First-principles data

r2SCAN+rVV10 run on barium monoferrite (Fe₂BaS₄) (I4/m), (001) biaxial strain, ε = +1.6% finished: total magnetic moment per atom = 0.00 μB/atom
PBEsol+D3 run on ordered Ga₀.₅Al₀.₅P (Cm), uniaxial [010] strain of +2.4%, laterally clamped finished: harmonic average of the effective mass of holes over crystal directions = 0.347 m₀
PBE0@PBE run on ordered Si₀.₇₅Ge₀.₂₅O₂ (Pmmm), uniaxially strained by +1.5% along [100] finished: computed Eg (direct) = 6.706 eV
DFT-PBE run on ScN (P63mc), on the lattice of InN finished: elastic stiffness constant C33 = 119.5 GPa, elastic stiffness constant C44 = 57.23 GPa, Poisson's ratio from the Hill-averaged bulk and shear moduli = 0.257, longitudinal wave speed cL in a polycrystal = 7.201 km/s, shear sound speed (polycrystalline) = 4.117 km/s, ΘD (elastic) = 539.4 K [observed: unstrained ScN (Fm-3m): Debye temperature = 721 K]
GW (G0W0@PBE) run on NaNbO3 (R3m), +0.75% biaxial strain in the (0001) plane finished: computed Eg (direct) = 4.943 eV [observed: unstrained NaNbO3 (Pbcm): smallest direct gap = 4.45 eV (295 K, spectroscopic ellipsometry)]
DFT-PBEsol run on PbCdSSe (R3m), at 2 GPa finished: ΔV/V = -2.752 %
DFT-PBEsol run on Sn₄NbSc (I422), (110) biaxial strain, ε = -1.5% finished: lattice parameter a = 6.995 angstrom, unit-cell edge length c = 5.507 angstrom, mass density = 7.553 g/cm^3, mean distance to the closest neighbouring atom = 2.894 angstrom, shortest Sn–neighbor distance in the first coordination shell = 2.946 angstrom, maximum distance from Sn to its first-shell neighbors = 3.760 angstrom
DFT-PBEsol run on GeMoCSn (P3m1) finished: electronic density of states near the Fermi level (within about 0.2 eV) = 0.361 states/eV per atom, average electron speed at the Fermi level = 4.052 10⁵ m/s
rSCAN run on SnSi₃C₂Ge₂ (Pmm2), (001) biaxial strain, ε = +2.4% finished: electronic density of states near the Fermi level (within about 0.2 eV) = 0.189 states/eV per atom
DFT-r2SCAN run on MoReTe₄, 2D sheet finished: work function φ = 4.53 eV
MS2 run on Ta₂Se₅ (Cmmm) finished: computed Eg = 0.00 eV
DFT-PBE run on cuprite (cuprous oxide) finished: bulk modulus B0 = 113 GPa [observed: bulk modulus = 110 GPa (cuprite, 300 K, adiabatic)]
PET-OMAD-S (machine-learned potential) run on ZnSiN2 (P3m1), at 6 GPa finished: volume = 10.1 Å³/atom
DFT-PBEsol run on SnZn₂GeN₄ (Pc), uniaxially strained by +1% along [100] finished: maximum distance from Ge to its first-shell neighbors = 1.904 angstrom, ⟨ε⊥⟩ = -0.222 %
DFT-r2SCAN run on ordered Ge₁.₅Si₁.₅N₄ (Pm), (010) biaxial strain, ε = +0.8% finished: computed Eg = 3.79 eV
DFT-PBEsol run on NbN (Fm-3m), at 9 GPa finished: bulk modulus B0 = 374 GPa [observed: NbN (Fm-3m) at ambient pressure: bulk modulus = 292 GPa (single crystal, from measured single-crystal elastic constants)]